Simulation summary

Compound & Symmetry & System & lab value & Theory & Remark & Result \\
\hline
Cu2ZrTe3 & #12 & - & - & PBEsol & - & volume per atom 24 Å³ per atom \\
hexagonal InGaO3 & - & neutral point defect V_O & - & r2SCAN+rVV10 & - & net moment change per monovacancy (ΔM_vac) 0.00 μB \\
TmPt & #62 & - & - & r2SCAN & - & density ρ 14.44 g/cm³; decomposition energy (negative if stable) -90 meV atom⁻¹; D(E_F) 0.51 per eV per atom \\
SmIr2Si2 & I4/mmm & - & - & r2SCAN & - & density ρ 11.71 g/cm³; decomposition energy (negative if stable) -97 meV atom⁻¹; D(E_F) 0.38 per eV per atom \\
RuSi26C27 & F-43m & - & - & r2SCAN & - & K_0 226 GPa \\
Ti5ON4 & Immm & - & - & HSE06 & - & calculated VBM–CBM gap 0.0 eV \\
Ba4Ge2O & #11 & - & - & r2SCAN & - & density ρ 4.84 g/cm³; decomposition energy (negative if stable) 106 meV atom⁻¹; crystal binding energy relative to isolated atoms 3.86 eV atom⁻¹; D(E_F) 0.17 per eV per atom \\
YAlSe3 & P21/c & - & - & G0W0 with the Bethe-Salpeter equation (from r2SCAN) & estimated for the indirect exciton, with the direct one at 3.07 eV & calculated G0W0+BSE optical gap 3.00 eV \\
SrCrO4 & I41/a & (001) surface & - & r2SCAN+U & - & E_ads (H2O, metal/metalloid ion site) -0.68 eV; E_ads (NH3, metal/metalloid ion site) -0.77 eV; H2O adsorption energy minus NH3 adsorption energy on a metal/metalloid cation 0.08 eV \\
rock-salt HgO & Fm-3m & - & HgO (Imm2): volume = 16.13 Å³/atom (diffraction) & r2SCAN & - & volume per atom 14 Å³ per atom \\
MgSnN2 & Pna21 & - & MgSnN2 (alloy, Fm-3m): band gap = 2.3 eV & r2SCANh & - & calculated VBM–CBM gap 2.3 eV \\
IrZn15 & #187 & - & - & revTPSS & - & density ρ 8.97 g/cm³; D(E_F) 0.22 per eV per atom \\
(1 1 0)-oriented Ta4CoNi surface & #97 & slab: large & - & r2SCAN & - & r²SCAN adsorption energy of O -2.84 eV \\
Hf2Al4C5 & #166 & - & - & r2SCAN & - & surface energy of the most stable facet and termination 1.19 J/m2; WF of the most easily formed facet in its most stable termination 4.15 eV \\
Ca8Y7Bi8GaSe32 & #8 & - & - & r2SCAN & - & volume per atom 29 Å³ per atom \\
LuSF & #166 & - & - & r2SCAN & - & total magnetic moment per atom 0.0 μB/atom \\